Q: What does HSE06 give for orthorhombic MgScYO4 (Aem2) (pressure: 3 GPa)?
A: The calculated minimum direct band gap is 5.297 eV.

Q: What does HSEsol give for tetragonal LaBiAl2O6 (I-42m)?
A: The calculated minimum direct band gap is 3.759 eV.

Task: estimate the PBE result for trigonal Y3BAs4 (P3m1) (pressure: 8 GPa).
Answer: calculated minimum direct band gap 0.458 eV

Q: What does HSE06 give for cubic Ag2LiScCl6 (Fm-3m) (pressure: 4.5 GPa)?
A: The calculated minimum direct band gap is 3.162 eV.

Task: estimate the HSE06@PBE result for tetragonal Pb2ZrSnO6 (P4/mmm).
Answer: calculated minimum direct band gap 3.527 eV

Q: What does PBE0 give for cubic zirconia?
A: The calculated minimum direct band gap is 6.141 eV.
Experiment gives ZrO2 (monoclinic, P21/c) a smallest direct gap of 5.3 eV (electron energy loss spectroscopy).

Q: What does GW (G0W0 from PBE) give for rhombohedral Ga3AlP3As (R3m) ((11-20) plane strained biaxially by -4.5%)?
A: The calculated minimum direct band gap is 1.764 eV.

Q: What does PBEsol give for trigonal YScInN3 (P3m1) ((11-20) plane strained biaxially by -2.4%)?
A: The calculated minimum direct band gap is 1.976 eV.

Task: estimate the PBEsol result for tetragonal CsRbSnBr2Cl4 (I-4m2) (sheared by +4.5% between the [100] and [001] axes).
Answer: calculated minimum direct band gap 1.906 eV

Task: estimate the GW (G0W0 from PBE) result for gallium nitride (uniaxial strain ∥ [0001]: +2%).
Answer: calculated minimum direct band gap 2.905 eV
Measurements on unstrained GaN (wurtzite, P63mc) find a band gap of 3.4 eV (at Γ).

Q: What does r²SCAN give for tetragonal Zr3TiS8 (I-42m)?
A: The calculated minimum direct band gap is 1.083 eV.

Q: What does GW (G0W0 from PBE) give for cubic hafnium oxide (Fm-3m)?
A: The calculated minimum direct band gap is 5.372 eV.
When HfO2 (monoclinic, P21/c) is measured, the smallest direct gap is 5.61 eV (powder, 300 K, diffuse reflectance).

Task: estimate the r²SCAN result for zinc blende hafnium carbide (F-43m).
Answer: calculated minimum direct band gap 0.533 eV

Q: What does PBE give for HfGeSi2O8 (I-4m2)?
A: The calculated minimum direct band gap is 1.261 eV.

Task: estimate the HSE06 result for orthorhombic Hf3ZrO8 (Cmmm).
Answer: calculated minimum direct band gap 5.126 eV

Q: What does PBE0@PBE give for trigonal SnGeO4 (P321)?
A: The calculated minimum direct band gap is 4.762 eV.